Formula, Symmetry, System, Functional, Remark, Result, measured
Hf2SeS3, P-3m1, -, rVV10, -, orientation-averaged phonon thermal conductivity at 300 K 6.957 W/m·K; lattice thermal conductivity κ⊥ (normal to c) at 300 K 9.105 W/m·K; lattice contribution to the c-axis thermal conductivity at 300 K 2.662 W/m·K; orientation-averaged phonon thermal conductivity at 300 K for isotopically pure material 6.991 W/m·K, -
Na₂KCsTe₂, No. 99, -, r2SCAN, -, orientation-averaged phonon thermal conductivity at 300 K 0.659 W/m·K; lattice thermal conductivity κ⊥ (normal to c) at 300 K 0.796 W/m·K; lattice contribution to the c-axis thermal conductivity at 300 K 0.386 W/m·K; orientation-averaged phonon thermal conductivity at 300 K for isotopically pure material 0.660 W/m·K, -
baddeleyite-type TiO₂, -, -, PET-OMAD-S (machine-learned potential), -, orientation-averaged phonon thermal conductivity at 300 K 10.04 W/m·K; orientation-averaged phonon thermal conductivity at 300 K for isotopically pure material 10.09 W/m·K, TiO2 (phase not stated): thermal conductivity 8.4 W/(m K) (298 K)
ZnGa2GeN4, I-42m, +1.5% biaxial strain in the (001) plane, r2SCAN, -, orientation-averaged phonon thermal conductivity at 300 K 75.23 W/m·K; lattice thermal conductivity κ⊥ (normal to c) at 300 K 74.57 W/m·K; lattice contribution to the c-axis thermal conductivity at 300 K 76.54 W/m·K; orientation-averaged phonon thermal conductivity at 300 K for isotopically pure material 82.44 W/m·K, -
Ge₃Si₄, No. 160, -, PET-OMat-S (machine-learned potential), -, orientation-averaged phonon thermal conductivity at 300 K 38.60 W/m·K; lattice thermal conductivity κ⊥ (normal to c) at 300 K 46.59 W/m·K; lattice contribution to the c-axis thermal conductivity at 300 K 22.62 W/m·K; orientation-averaged phonon thermal conductivity at 300 K for isotopically pure material 44.28 W/m·K, -
AuSr₂LiO₄, No. 123, -, r2SCAN, -, orientation-averaged phonon thermal conductivity at 300 K 5.881 W/m·K; lattice thermal conductivity κ⊥ (normal to c) at 300 K 5.710 W/m·K; lattice contribution to the c-axis thermal conductivity at 300 K 6.224 W/m·K; orientation-averaged phonon thermal conductivity at 300 K for isotopically pure material 5.932 W/m·K, -
rhombohedral NbKO₃, No. 160, -, PET-OMAD-S (machine-learned potential), -, orientation-averaged phonon thermal conductivity at 300 K 8.312 W/m·K; lattice thermal conductivity κ⊥ (normal to c) at 300 K 8.614 W/m·K; lattice contribution to the c-axis thermal conductivity at 300 K 7.711 W/m·K; orientation-averaged phonon thermal conductivity at 300 K for isotopically pure material 8.355 W/m·K, "NbKO3 (orthorhombic, Amm2): thermal conductivity 4 W/(m K)"
Si, P21/m, -, r2SCAN, doubtful: two programs disagree under PBEsol, orientation-averaged phonon thermal conductivity at 300 K 59.43 W/m·K; orientation-averaged phonon thermal conductivity at 300 K for isotopically pure material 61.76 W/m·K, Si (Fd-3m): thermal conductivity 1.45 W/(cm K) (n-type)
calcite-type ZnCO₃, -, at 4.5 GPa, PET-MAD-S 1.6 (machine-learned potential), -, orientation-averaged phonon thermal conductivity at 300 K 6.971 W/m·K; lattice thermal conductivity κ⊥ (normal to c) at 300 K 6.696 W/m·K; lattice contribution to the c-axis thermal conductivity at 300 K 7.522 W/m·K; orientation-averaged phonon thermal conductivity at 300 K for isotopically pure material 7.099 W/m·K, "ZnCO3 (R-3c): thermal conductivity 3.31 W/(m K) (polycrystal, 99% dense, 308 K, measured on a machined disk); ZnCO3 (R-3c) at ambient pressure: thermal conductivity 3.43 W/(m K) (polycrystal, 97% dense, 308 K, steady state)"
ordered In₀.₅Al₀.₅N, No. 160, -, PET-OMat-S (machine-learned potential), -, orientation-averaged phonon thermal conductivity at 300 K 75.49 W/m·K; lattice thermal conductivity κ⊥ (normal to c) at 300 K 81.93 W/m·K; lattice contribution to the c-axis thermal conductivity at 300 K 62.59 W/m·K; orientation-averaged phonon thermal conductivity at 300 K for isotopically pure material 76.34 W/m·K, -
Cu₂InScO₄, No. 164, 1 + 1 superlattice, PET-MAD-S 1.6 (machine-learned potential), -, orientation-averaged phonon thermal conductivity at 300 K 17.50 W/m·K; lattice thermal conductivity κ⊥ (normal to c) at 300 K 16.39 W/m·K; lattice contribution to the c-axis thermal conductivity at 300 K 19.72 W/m·K; orientation-averaged phonon thermal conductivity at 300 K for isotopically pure material 17.88 W/m·K, -
TeO3, R-3c, -, PET-MAD-S 1.6 (machine-learned potential), -, orientation-averaged phonon thermal conductivity at 300 K 60.60 W/m·K; lattice thermal conductivity κ⊥ (normal to c) at 300 K 52.27 W/m·K; lattice contribution to the c-axis thermal conductivity at 300 K 77.27 W/m·K; orientation-averaged phonon thermal conductivity at 300 K for isotopically pure material 63.12 W/m·K, -
ZnBe₃Se₄, No. 215, -, PET-OMAD-S (machine-learned potential), -, orientation-averaged phonon thermal conductivity at 300 K 29.47 W/m·K; orientation-averaged phonon thermal conductivity at 300 K for isotopically pure material 33.75 W/m·K, -
CaAl2Si2-type Cd₂BaAs₂, -, at 2 GPa, PET-OMat-S (machine-learned potential), -, orientation-averaged phonon thermal conductivity at 300 K 3.116 W/m·K; lattice thermal conductivity κ⊥ (normal to c) at 300 K 3.416 W/m·K; lattice contribution to the c-axis thermal conductivity at 300 K 2.515 W/m·K; orientation-averaged phonon thermal conductivity at 300 K for isotopically pure material 3.141 W/m·K, "Cd2BaAs2 (P-3m1) at ambient pressure: thermal conductivity 2.8 W/(m K) (polycrystal, 300 K, less the electrons' part), thermal conductivity 2.83 W/(m K) (polycrystal, 295 K, laser flash)"
V₂BiScO₈, No. 119, -, r2SCAN, -, orientation-averaged phonon thermal conductivity at 300 K 2.006 W/m·K; lattice thermal conductivity κ⊥ (normal to c) at 300 K 1.966 W/m·K; lattice contribution to the c-axis thermal conductivity at 300 K 2.085 W/m·K; orientation-averaged phonon thermal conductivity at 300 K for isotopically pure material 2.006 W/m·K, -
ZnMg₅O₆, No. 164, at 20 GPa, r2SCAN, -, orientation-averaged phonon thermal conductivity at 300 K 33.17 W/m·K; lattice thermal conductivity κ⊥ (normal to c) at 300 K 39.36 W/m·K; lattice contribution to the c-axis thermal conductivity at 300 K 20.78 W/m·K; orientation-averaged phonon thermal conductivity at 300 K for isotopically pure material 37.01 W/m·K, -
GaS, No. 166, -, PET-OMat-S+D3(BJ) (machine-learned potential), -, orientation-averaged phonon thermal conductivity at 300 K 19.21 W/m·K; lattice thermal conductivity κ⊥ (normal to c) at 300 K 27.32 W/m·K; lattice contribution to the c-axis thermal conductivity at 300 K 2.973 W/m·K; orientation-averaged phonon thermal conductivity at 300 K for isotopically pure material 20.07 W/m·K, "GaS (P63/mmc): thermal conductivity 10 W/(m K) (single crystal, in the basal plane, 295 K, steady-state heat flow)"
Mg₂CaSb₂, No. 164, -, PET-OMat-S (machine-learned potential), -, orientation-averaged phonon thermal conductivity at 300 K 4.293 W/m·K; lattice thermal conductivity κ⊥ (normal to c) at 300 K 4.352 W/m·K; lattice contribution to the c-axis thermal conductivity at 300 K 4.176 W/m·K; orientation-averaged phonon thermal conductivity at 300 K for isotopically pure material 4.333 W/m·K, "thermal conductivity 4.55 W/(m K) (polycrystal, 295 K, laser flash)"
Na2ZnO2, I4/mmm, -, r2SCAN, -, orientation-averaged phonon thermal conductivity at 300 K 5.656 W/m·K; lattice thermal conductivity κ⊥ (normal to c) at 300 K 5.173 W/m·K; lattice contribution to the c-axis thermal conductivity at 300 K 6.622 W/m·K; orientation-averaged phonon thermal conductivity at 300 K for isotopically pure material 5.777 W/m·K, -
ordered Sn₀.₁₂₅Si₀.₈₇₅, No. 115, +2.4% biaxial strain in the (001) plane, PET-MAD-S 1.6 (machine-learned potential), -, orientation-averaged phonon thermal conductivity at 300 K 44.76 W/m·K; lattice thermal conductivity κ⊥ (normal to c) at 300 K 55.13 W/m·K; lattice contribution to the c-axis thermal conductivity at 300 K 24.00 W/m·K; orientation-averaged phonon thermal conductivity at 300 K for isotopically pure material 49.09 W/m·K, -
Si₇C, No. 121, at 10 GPa, PET-OMat-S (machine-learned potential), -, orientation-averaged phonon thermal conductivity at 300 K 79.66 W/m·K; lattice thermal conductivity κ⊥ (normal to c) at 300 K 85.39 W/m·K; lattice contribution to the c-axis thermal conductivity at 300 K 68.20 W/m·K; orientation-averaged phonon thermal conductivity at 300 K for isotopically pure material 83.44 W/m·K, -
ordered Ge₀.₂₅Si₀.₇₅, No. 115, at 1.5 GPa, PBEsol, doubtful, orientation-averaged phonon thermal conductivity at 300 K 65.23 W/m·K; lattice thermal conductivity κ⊥ (normal to c) at 300 K 70.59 W/m·K; lattice contribution to the c-axis thermal conductivity at 300 K 54.50 W/m·K; orientation-averaged phonon thermal conductivity at 300 K for isotopically pure material 72.23 W/m·K, "Ge0.25Si0.75 (alloy, amorphous): thermal conductivity 0.76 W/(m K) (298 K, sputtered film, out-of-plane), thermal conductivity 0.76 W/(m K) (298 K, cross-plane, sputtered film)"
Zn₂MgO₃, No. 156, -, PET-OMAD-S+D3(BJ) (machine-learned potential), -, orientation-averaged phonon thermal conductivity at 300 K 32.95 W/m·K; lattice thermal conductivity κ⊥ (normal to c) at 300 K 36.19 W/m·K; lattice contribution to the c-axis thermal conductivity at 300 K 26.47 W/m·K; orientation-averaged phonon thermal conductivity at 300 K for isotopically pure material 35.50 W/m·K, -
SiC, No. 44, +0.8% biaxial strain in the (100) plane, PET-OMat-S (machine-learned potential), -, orientation-averaged phonon thermal conductivity at 300 K 207.6 W/m·K; orientation-averaged phonon thermal conductivity at 300 K for isotopically pure material 224.5 W/m·K, "unstrained SiC (4H, P63mc): thermal conductivity 4.9 W/(cm K) (298 K, high purity)"
GaBaBO₃F₂, No. 176, -, PET-MAD-S 1.6+D3(BJ) (machine-learned potential), -, orientation-averaged phonon thermal conductivity at 300 K 2.901 W/m·K; lattice thermal conductivity κ⊥ (normal to c) at 300 K 2.892 W/m·K; lattice contribution to the c-axis thermal conductivity at 300 K 2.920 W/m·K; orientation-averaged phonon thermal conductivity at 300 K for isotopically pure material 2.932 W/m·K, -
AgCuCdSiSe4, I-4, -, PBEsol, doubtful, orientation-averaged phonon thermal conductivity at 300 K 1.409 W/m·K; lattice thermal conductivity κ⊥ (normal to c) at 300 K 1.522 W/m·K; lattice contribution to the c-axis thermal conductivity at 300 K 1.184 W/m·K; orientation-averaged phonon thermal conductivity at 300 K for isotopically pure material 1.417 W/m·K, -
AlB₂PAs₂, No. 44, at 15 GPa, PET-MAD-S 1.6 (machine-learned potential), -, orientation-averaged phonon thermal conductivity at 300 K 128.2 W/m·K; orientation-averaged phonon thermal conductivity at 300 K for isotopically pure material 129.2 W/m·K, -
spinel In₂CdO₄, -, -, r2SCAN, -, orientation-averaged phonon thermal conductivity at 300 K 16.52 W/m·K; orientation-averaged phonon thermal conductivity at 300 K for isotopically pure material 16.65 W/m·K, -
Cu₂CaO₄, No. 88, -, PET-OMat-S (machine-learned potential), -, orientation-averaged phonon thermal conductivity at 300 K 12.54 W/m·K; lattice thermal conductivity κ⊥ (normal to c) at 300 K 11.91 W/m·K; lattice contribution to the c-axis thermal conductivity at 300 K 13.80 W/m·K; orientation-averaged phonon thermal conductivity at 300 K for isotopically pure material 12.68 W/m·K, -
theta-Al₂O₃, No. 12, +1.6% uniaxial strain along [100], PET-OMAD-S (machine-learned potential), -, orientation-averaged phonon thermal conductivity at 300 K 34.44 W/m·K; orientation-averaged phonon thermal conductivity at 300 K for isotopically pure material 34.50 W/m·K, unstrained Al2O3 (alumina): thermal conductivity 35 W/(m K)
SnMg₂O₄, No. 55, -, PET-OMAD-S+D3(BJ) (machine-learned potential), -, orientation-averaged phonon thermal conductivity at 300 K 10.36 W/m·K; orientation-averaged phonon thermal conductivity at 300 K for isotopically pure material 10.57 W/m·K, -
WMoSr₂O₈, No. 82, -, PET-OMat-S (machine-learned potential), -, orientation-averaged phonon thermal conductivity at 300 K 2.023 W/m·K; lattice thermal conductivity κ⊥ (normal to c) at 300 K 2.189 W/m·K; lattice contribution to the c-axis thermal conductivity at 300 K 1.690 W/m·K; orientation-averaged phonon thermal conductivity at 300 K for isotopically pure material 2.037 W/m·K, -